Calculations on HfNb₂Al (P4/mmm) with r2SCAN meta-GGA yield a resistivity times mean free path, ρλ (in the basal plane) of 12.40 10⁻¹⁶ Ω m² and a resistivity times mean free path, ρλ (along c) of 9.764 10⁻¹⁶ Ω m².
Calculations on TiAu₃ (R3̄m) with PBEsol+DMFT yield a largest lasting moment of a d shell in the paramagnet of 1.296 μB, a largest instantaneous moment of a d shell of 1.946 μB and a mass enhancement of the quasiparticles of 2.050.
Calculations on BeZnGe₂As₄ (I4̄) with HSE06 hybrid DFT yield a volume of 21.2 Å³ per atom.
With rVV10, we obtain for ZrNb₂MoS₈ (P3m1) an energy of formation of -1.16 eV per atom.
Calculations on NbVW (P3̄m1) (+3.6% shear deformation between [0001] and [11̄00]) with DFT (PBEsol) (remark: without LO-TO splitting) yield a top optical phonon of 275 cm⁻¹.
Calculations on Cs₂TlCl₃ (Immm) (+0.75% isotropic strain within the (001) plane) with HSE06+BSE yield a binding energy of the lowest direct exciton of 1.298 eV, an energy of the lowest bright exciton of 3.812 eV and a refractive index at 589 nm with excitons of 1.924.
With r2SCAN meta-GGA, we obtain for V2Mn3Al (Cmmm) (-0.8% uniaxial strain along [100]) (remark: doubtful) a density of states within about 0.2 eV of the Fermi level of 0.339 states/eV per atom, a spin polarisation near the Fermi level of 61.48 %, a largest spin moment on one atom of 3.119 μB, an energy relative to the unstrained cell of 0.633 meV/atom and a uniaxial stress, positive in tension of -1.767 GPa.
Calculations on MgRuGa (I4mm) with SevenNet-0 (machine-learned potential) yield a bulk modulus of 80 GPa.
Calculations on CuInW₂O₈ (C2/c) with SCAN0 yield a calculated band gap of 2.89 eV.
Calculations on La2RhGa (Amm2) with DFT (PBEsol) yield an energy of formation of -0.63 eV per atom.
With HSE06 hybrid DFT, we obtain for Mn₂CoGe (F4̄3m) (ε_biax = -3% in the (001) plane, all other strains zero) (remark: doubtful: the run may have ended in a false, metastable or unconverged electronic or spin state; without LO-TO splitting) a top optical phonon of 301 cm⁻¹.
With DFT (PBEsol), we obtain for CuSn₂ (I4/mcm) (fixed AgSn₂ cell) a mean distance to the nearest neighbour of 2.919 Å and a mean distance from the Cu site to its 10 nearest neighbours of 2.936 Å.
With MACE-MPA-0 (machine-learned potential), we obtain for In2Ga2BAs5 (I-4m2) an energy of formation of -0.09 eV per atom.
With GAM, we obtain for LaCu₃ (R3̄m) a density of states within about 0.2 eV of the Fermi level of 0.778 states/eV per atom and a mean Fermi velocity of 3.523 10⁵ m/s.
With r²SCAN+D3(BJ)-ATM, we obtain for CdBi2HfO6 (R3) (on the lattice of MgBi2HfO6) a static permittivity of 31.9.
Calculations on GaAl₂BSb₄ (R3m) with r2SCAN meta-GGA yield a volume of 26.5 Å³ per atom.
With r²SCAN+D3(BJ), we obtain for Cs₂Na₂HgP₂ (R3̄m) (remark: without LO-TO splitting) a top optical phonon of 343 cm⁻¹.
In the lab, LuVO4 (I41/amd) shows a volume of 12.80 Å³/atom (298 K, diffraction). With r²SCAN-L, we obtain for scheelite-type LuVO₄ (I4₁/a) a volume of 11.4 Å³ per atom.
With MACE-MPA-0 (machine-learned potential), we obtain for Ti₆Fe₄ZnIn (I4/mmm) an energy of formation of -0.30 eV per atom.
With r2SCAN meta-GGA, we obtain for Zr₄Mo₄Al₃Ga (Amm2) (-2.4% isotropic strain within the (001) plane) a density of states within about 0.4 eV of the Fermi level of 0.502 states/eV per atom and a mean in-plane stress, positive in tension of -7.301 GPa.
Calculations on WSTe (C2/m) with SevenNet-l3i5 (machine-learned potential) (remark: doubtful: it includes the strain energy of another functional's geometry) yield an energy of formation of -0.28 eV per atom.
Calculations on YZn₂Ge (P4/mmm) (+2.4% isotropic strain within the (001) plane) with HSE06 hybrid DFT yield a calculated band gap of 0.00 eV.
With HSE06 hybrid DFT, we obtain for Ti₃MgC (Pm3̄m) a calculated band gap of 0.00 eV.
Calculations on ZrV₂O₄ (Imma) with PBEsol+DMFT yield a largest lasting moment of a d shell in the paramagnet of 2.823 μB and a largest instantaneous moment of a d shell of 2.928 μB.